## vacancy-ordered double perovskite Cs2TiCl6
HSE06 results
computed least direct gap: 3.59 eV

## Tl3NbO4 (I-43m, cubic)
r²SCAN results
formation energy: -1.61 eV/atom

## RhSbS (P213)
r²SCAN+rVV10 results
density: 7.71 g/cm³
energy above competing phases: -135 meV/atom
cohesive energy: 4.59 eV/atom
measured: density = 7.79 g/cm³ (pyrite type, 298 K, ordered, X-ray density)

## AgCd2NbF6 (P-31m, trigonal)
r²SCAN, for the best-conducting or the mean polarisation results
energy of the lowest plasmon for the best-conducting or the mean polarisation: 3.38 eV

## Rb2PdC2 (P-31m, trigonal)
HSE06 results
computed least direct gap: 2.67 eV
measured: Rb2PdC2 (P-3m1): smallest direct gap = 2.77 eV (powder, diffuse reflectance)

## TlInS2-II
r²SCAN, of the electrons alone, at long wavelengths results
birefringence: 0.391
refractive index: 2.981
measured: TlInS2 (C2/c): refractive index = 2.56 (in the basal plane, 300 K, Wemple-DiDomenico fit to the index from reflection and transmission)

## MnGeTe2 (P4/mmm, tetragonal)
r²SCAN+rVV10 results
net magnetic moment: 0.00 μB/atom

## Tl4SrV2O8 (P21, monoclinic)
G0W0 with spin-orbit coupling results
computed band gap: 3.84 eV

## SbSeBr (P3m1, trigonal)
r²SCAN+rVV10 results
hole mass in the heaviest direction: 1.00 mₑ
holes' distance to the next band at their edge: 1.68 eV
electrons' least distance to the next band, among the states near their edge: 0.95 eV
holes' least distance to the next band, among the states near their edge: 1.53 eV
mean electron mass within the layers: 0.29 mₑ

## Zr4CuGe (I422)
r²SCAN results
net magnetic moment: 0.00 μB/atom

## CrB-type VB (Cmcm, orthorhombic)
r²SCAN results
formation energy: -0.92 eV/atom
measured: formation enthalpy = -138.49 kJ/mol (298 K)

## RhSe3 (C2/m, monoclinic)
r²SCAN+D4 results
density: 6.03 g/cm³
energy above competing phases: 104 meV/atom
states at Fermi level: 0.20 per eV per atom